Calculated properties

TPSS gives monoclinic CdHgZn₂S₄ [Cm] a calculated band gap of 1.06 eV.

DFT (LDA) gives Y2InGaO6 [P-6m2] a calculated band gap of 2.28 eV.

GW (G0W0 from PBE) gives rhombohedral caesium germanium bromide a calculated band gap of 1.05 eV.

DFT-PBEsol gives Cd2SeTe [R3m] a calculated band gap of 0.17 eV.

PW91 predicts that orthorhombic FePtB₂ [Amm2] has a calculated band gap of 0.00 eV.

Measurements on unstrained SnS2 (phase not stated) find a band gap of 2.18 eV (bulk). DFT (LDA) gives tetragonal tin(IV) sulfide [I4̄2d] (ε_biax = -3% in the (100) plane) a calculated band gap of 1.36 eV.

In the lab, unstrained SiC (3C, F-43m) shows a band gap of 2.2 eV (bulk). HSE06@PBE gives 3C-carborundum (+2% (111) biaxial strain, out-of-plane dimension fixed) a calculated band gap of 2.17 eV.

BLYP gives rhombohedral CoNi₃Ge₄ [R3] a calculated band gap of 0.00 eV.

DFT-PBEsol predicts that monoclinic Sn₂HfGeSi₂N₈ [Cm] (+1.6% uniaxial deformation along [001], cell otherwise fixed) has a calculated band gap of 1.02 eV.

DFT (r2SCAN) gives tetragonal ordered WGe₀.₅Si₁.₅ [I4₁md] (+1% uniaxial strain parallel to [001]) a calculated band gap of 0.00 eV.

DFT-PBEsol predicts that tetragonal Y₃O₄Cl [P4/mmm] has a calculated band gap of 1.44 eV.

Experiment gives Al0.5Ga1.5O3 (alloy, monoclinic beta, C2/m) a band gap of 5.15 eV (film, XPS energy loss onset). TPSS gives monoclinic ordered Al₀.₅Ga₁.₅O₃ [Cm] (ε_biax = -1% in the (010) plane) a calculated band gap of 2.92 eV.

WC predicts that RuFe [Pm-3m] has a calculated band gap of 0.00 eV.

DFT (LDA) gives tetragonal Pt₂AlCu₉ [P4/mmm] a calculated band gap of 0.00 eV.

DFT-PBE gives tetragonal ordered Ge₀.₅Sn₀.₅O₂ [P4̄m2] a calculated band gap of 0.64 eV.

hybrid DFT (HSE06) predicts that trigonal gadolinium scandium oxide [P3m1] (remark: doubtful: the step to a band edge, which was taken from another method's bands, may not hold here) has a calculated band gap of 5.44 eV.